First-principles data

| Compound | Space group | Case | Theory | Remark | Result | experiment |
|---|---|---|---|---|---|---|
| SnPbTi2O6 | I4mm | - | QSGW | - | strong-absorption edge at α = 10 × 10⁴ cm⁻¹ 4.332 eV; reflectance R at λ = 589 nm 15.92 %; RI at 589 nm 2.328; Im(ñ) at 589 nm 0.000; RI at 193 nm 2.878; Im(ñ) at 193 nm 0.939 | - |
| B8C4SeS3 | C2 | - | DD-r2SCANH | - | strong-absorption edge at α = 10 × 10⁴ cm⁻¹ 4.925 eV; reflectance R at λ = 589 nm 21.75 %; RI at 589 nm 2.748; Im(ñ) at 589 nm 0.000; RI at 193 nm 4.072; Im(ñ) at 193 nm 0.752 | - |
| tin sesquioxide (Sn2O3) | R-3 | - | LDA | - | strong-absorption edge at α = 10 × 10⁴ cm⁻¹ 2.860 eV; reflectance R at λ = 589 nm 18.51 %; RI at 589 nm 2.510; Im(ñ) at 589 nm 0.000; RI at 193 nm 1.906; Im(ñ) at 193 nm 1.005 | - |
| KAsF4 | C2 | - | HSE06 | - | strong-absorption edge at α = 10 × 10⁴ cm⁻¹ 6.536 eV; reflectance R at λ = 589 nm 3.913 %; RI at 589 nm 1.493; Im(ñ) at 589 nm 0.000; RI at 193 nm 1.867; Im(ñ) at 193 nm 0.078 | - |
| AlGa3TeSeS2 | Cm | - | r2SCAN+D3(BJ) | - | strong-absorption edge at α = 10 × 10⁴ cm⁻¹ 2.939 eV; reflectance R at λ = 589 nm 24.84 %; RI at 589 nm 2.986; Im(ñ) at 589 nm 0.054; RI at 193 nm 2.111; Im(ñ) at 193 nm 2.479 | - |
| ScBiO3 | P-1 | Sc_Bi[0] defect, cell size N_atoms = 30 | r2SCAN | doubtful: the cells may differ in a second way, such as a distortion that only some of them made, so their differences needn't come from the stated change | strong-absorption edge at α = 10 × 10⁴ cm⁻¹ 3.637 eV; reflectance R at λ = 589 nm 16.51 %; RI at 589 nm 2.369; RI at 193 nm 2.371; Im(ñ) at 193 nm 1.611 | - |
| Ag4B4TeSSe6 | P1 | - | TASK | - | strong-absorption edge at α = 10 × 10⁴ cm⁻¹ 3.094 eV; reflectance R at λ = 589 nm 23.96 %; RI at 589 nm 2.918; Im(ñ) at 589 nm 0.000; RI at 193 nm 2.184; Im(ñ) at 193 nm 1.814 | - |
| ilmenite FeTiO3 | R-3 | - | r2SCAN | - | strong-absorption edge at α = 10 × 10⁴ cm⁻¹ 0.585 eV; reflectance R at λ = 589 nm 8.134 %; RI at 589 nm 1.740; Im(ñ) at 589 nm 0.263; RI at 193 nm 1.984; Im(ñ) at 193 nm 1.183 | refractive index 2.7 (ilmenite, at 589 nm, in the basal plane) |
| Ba3AsPS8 | P3m1 | - | rSCAN | - | strong-absorption edge at α = 10 × 10⁴ cm⁻¹ 3.485 eV; reflectance R at λ = 589 nm 18.52 %; RI at 589 nm 2.511; Im(ñ) at 589 nm 0.019; RI at 193 nm 2.272; Im(ñ) at 193 nm 1.663 | - |
| magnesium sulfate (MgSO4) | I-4 | Te_S defect, 1/4 substitution | PBEsol | - | strong-absorption edge at α = 10 × 10⁴ cm⁻¹ 4.455 eV; reflectance R at λ = 589 nm 4.608 %; RI at 589 nm 1.547; Im(ñ) at 589 nm 0.000; RI at 193 nm 1.679; Im(ñ) at 193 nm 0.015 | - |
| iron trialuminide (FeAl3) | P42/mnm | - | r2SCAN | - | strong-absorption edge at α = 10 × 10⁴ cm⁻¹ 1.060 eV; reflectance R at λ = 589 nm 47.62 %; RI at 589 nm 4.841; Im(ñ) at 589 nm 1.690; RI at 193 nm 1.075; Im(ñ) at 193 nm 2.665 | - |
| rock-salt magnesium selenide | - | - | PBEsol | - | strong-absorption edge at α = 10 × 10⁴ cm⁻¹ 3.588 eV; reflectance R at λ = 589 nm 24.03 %; RI at 589 nm 2.923; Im(ñ) at 589 nm 0.001; RI at 193 nm 2.331; Im(ñ) at 193 nm 2.124 | refractive index 2.44 (rock salt, at 589 nm) |
| α-copper gallium oxide | - | vanadium incorporated on the Ga sublattice, doped with 14.3% vanadium | r2SCAN | - | strong-absorption edge at α = 10 × 10⁴ cm⁻¹ 3.042 eV; reflectance R at λ = 589 nm 19.46 %; RI at 589 nm 2.578; Im(ñ) at 589 nm 0.037; RI at 193 nm 1.887; Im(ñ) at 193 nm 0.793 | - |
| strontium stannate (SrSnO3) | Imma | Ba_Sr defect, doped with 12.5% barium | SG4 | - | strong-absorption edge at α = 10 × 10⁴ cm⁻¹ 3.262 eV; reflectance R at λ = 589 nm 15.65 %; RI at 589 nm 2.309; Im(ñ) at 589 nm 0.032; RI at 193 nm 2.469; Im(ñ) at 193 nm 0.779 | - |
| ordered PbSe0.375Te0.625 | P2/m | - | r2SCAN | - | strong-absorption edge at α = 10 × 10⁴ cm⁻¹ 1.539 eV; reflectance R at λ = 589 nm 60.96 %; RI at 589 nm 6.577; Im(ñ) at 589 nm 3.159; RI at 193 nm 1.157; Im(ñ) at 193 nm 1.200 | - |
| Sc2Ge2O7 | Fd-3m | - | PBEsol | - | strong-absorption edge at α = 10 × 10⁴ cm⁻¹ 4.507 eV; reflectance R at λ = 589 nm 15.25 %; RI at 589 nm 2.282; Im(ñ) at 589 nm 0.000; RI at 193 nm 2.308; Im(ñ) at 193 nm 1.286 | Sc2Ge2O7 (C2/m): refractive index 1.847 |
| PbTa2V2O11 | R-3m | - | r2SCAN | - | strong-absorption edge at α = 10 × 10⁴ cm⁻¹ 3.681 eV; reflectance R at λ = 589 nm 15.92 %; RI at 589 nm 2.328; Im(ñ) at 589 nm 0.000; RI at 193 nm 1.994; Im(ñ) at 193 nm 1.411 | - |
| SrInGaS4 | I222 | - | r2SCAN | - | strong-absorption edge at α = 10 × 10⁴ cm⁻¹ 3.657 eV; reflectance R at λ = 589 nm 17.67 %; RI at 589 nm 2.450; Im(ñ) at 589 nm 0.000; RI at 193 nm 2.564; Im(ñ) at 193 nm 1.897 | - |
| Zn2AlInN2O2 | Pc | - | r2SCAN | - | strong-absorption edge at α = 10 × 10⁴ cm⁻¹ 3.156 eV; reflectance R at λ = 589 nm 15.53 %; RI at 589 nm 2.278; RI at 193 nm 2.109; Im(ñ) at 193 nm 0.817 | - |
| LiTiIrSn | F-43m | - | PBEsol | - | strong-absorption edge at α = 10 × 10⁴ cm⁻¹ 1.528 eV; reflectance R at λ = 589 nm 59.09 %; RI at 589 nm 5.349; Im(ñ) at 589 nm 3.464; RI at 193 nm 1.781; Im(ñ) at 193 nm 2.234 | - |
| CdAl4AsP3S | Pm | - | HSE06 | - | strong-absorption edge at α = 10 × 10⁴ cm⁻¹ 3.909 eV; reflectance R at λ = 589 nm 22.49 %; RI at 589 nm 2.804; Im(ñ) at 589 nm 0.000; RI at 193 nm 2.152; Im(ñ) at 193 nm 2.725 | - |
| RbAlS2 | C2/c | - | r2SCAN | - | strong-absorption edge at α = 10 × 10⁴ cm⁻¹ 5.050 eV; reflectance R at λ = 589 nm 10.74 %; RI at 589 nm 1.975; Im(ñ) at 589 nm 0.000; RI at 193 nm 2.732; Im(ñ) at 193 nm 1.051 | - |
| ordered Sn1.5Ge0.5O3 | R3 | - | rev-vdW-DF2 | - | strong-absorption edge at α = 10 × 10⁴ cm⁻¹ 2.907 eV; reflectance R at λ = 589 nm 17.52 %; RI at 589 nm 2.440; Im(ñ) at 589 nm 0.000; RI at 193 nm 2.011; Im(ñ) at 193 nm 1.014 | - |
| chalcopyrite ZnSiAs2 | I-42d | - | TASK | - | strong-absorption edge at α = 10 × 10⁴ cm⁻¹ 2.932 eV; reflectance R at λ = 589 nm 28.88 %; RI at 589 nm 3.324; Im(ñ) at 589 nm 0.000; RI at 193 nm 1.947; Im(ñ) at 193 nm 2.608 | refractive index 3.1 (experimental value quoted from a compilation) |